First-principles data

Crystal  Symmetry  Case  Method  Remark  Result  experiment
VPt<sub>3</sub>  Pm-3m  (111) biaxial strain, ε = -0.5%  WC  -  net magnetic moment 0.32 μB/atom  unstrained VPt3 (Pm-3m): saturation moment per atom 0.025 μB (4.2 K, high-field magnetization to 150 kOe)
CdZnAsI  P3m1  -  PET-MAD-S 1.6+D3(BJ) (machine-learned potential)  -  formation energy -0.44 eV/atom  -
AgInSn  Cm  -1% biaxial strain in the (010) plane  PET-MAD-S 1.6 (machine-learned potential)  doubtful  volume 22.6 Å³/atom  -
Sr4ZrSn3O12  Pmmm  at 2 GPa  GGA-PBEsol  doubtful  hole mass (harmonic mean over directions) 1.076 m_e  -